NbBrF8 (C2)
functional: r²SCAN+rVV10
volume: 16.1 Å³ per atom

Ca2InK (Fm-3m)
functional: DFT-r2SCAN
density: 2.90 g/cm³
energy above competing phases: 130 meV/atom
cohesive energy: 2.07 eV/atom

BF4Rb (F-43m)
functional: DFT-PBE
computed least direct gap: 7.02 eV

AgCl6Tc (C2)
functional: r²SCAN+rVV10
formation energy: -0.86 eV per atom

Ba3Mn2Ni4As6 (I4/mmm)
functional: DFT-r2SCAN
volume: 21.2 Å³ per atom

F6MnPb2 (Imm2)
functional: r²SCAN+U
formation energy: -2.67 eV per atom

FeO4V (C2)
functional: r²SCAN+U
density: 4.13 g/cm³
energy above competing phases: 38 meV/atom
expt.: FeO4V (P-1): density = 3.68 g/cm³

kesterite-type Cu2SiTe4Zn
functional: r²SCANh
volume: 26.6 Å³ per atom

BiNSr3 (Pm-3m)
functional: DFT-HSE06
computed band gap: 0.92 eV
expt.: optical gap = 0.89 eV (at an unstated temperature, by diffuse reflectance, on a powder)

LiO2Sc (R-3m)
functional: r²SCANh
formation energy: -3.23 eV per atom

KN3 (R-3m)
functional: r²SCAN+rVV10
computed band gap: 4.60 eV

H3NaZn (C2/c)
functional: DFT-r2SCAN
volume: 12.1 Å³ per atom

BaCdOS (P63mc)
functional: DFT-r2SCAN
volume: 23.9 Å³ per atom

Cl3CsF2Th (Pnma)
functional: r²SCAN+rVV10
volume: 26.5 Å³ per atom

Ra2LaBiO6 (C2/m)
functional: DFT-r2SCAN
formation energy: -2.55 eV per atom

F3LiPb (P63), gap: HSE06, wavelength: 589, thickness: 500
functional: an independent-particle absorption spectrum (r²SCAN+rVV10, shifted to HSE06's gap)
Abbe number: 41.4

K2LiGaP2 (Ibam)
functional: DFT-PBE
magnetic moment: 0.00 μB per atom

ThSbTe (P4/nmm)
functional: DFT-PBE
volume: 30.2 Å³ per atom

LaBiO3 (R3c)
functional: DFT-HSE06
formation energy: -2.29 eV per atom

HfO2 (P42/m)
functional: DFT-HSE06
computed least direct gap: 6.42 eV
expt.: HfO2 (phase not stated): smallest direct gap = 5.9 eV

LiPSn (P63mc)
functional: rev-vdW-DF2
density: 3.96 g/cm³
energy above competing phases: 54 meV/atom

cubic F3Ti
functional: DFT-r2SCAN
volume: 15.0 Å³ per atom
expt.: F3Ti (R-3c): volume = 14.53 Å³/atom (diffraction)

LaCeBi (I4/mmm)
functional: DFT-r2SCAN
density: 8.13 g/cm³
energy above competing phases: -16 meV/atom
cohesive energy: 4.29 eV/atom
states at Fermi level: 0.76 per eV per atom

B2Ir5Mg2P (P4/mbm)
functional: DFT-PBE
volume: 12.9 Å³ per atom